Computed values

When CuAu-ordered InGaP2 (P-4m2) is calculated with PW91 (remark: doubtful: it includes the strain energy of another functional's geometry), the ΔE_mix vs. F-43m GaP and F-43m InP is 25.21 meV/atom. When a two-dimensional structure of α-GeS (2L) is calculated with HSE06@PBE, the theoretical minimum direct band gap is 2.117 eV. In the lab, bulk GeS (Pnma) shows a smallest direct gap of 1.6 eV (single crystal, room-temperature absorption).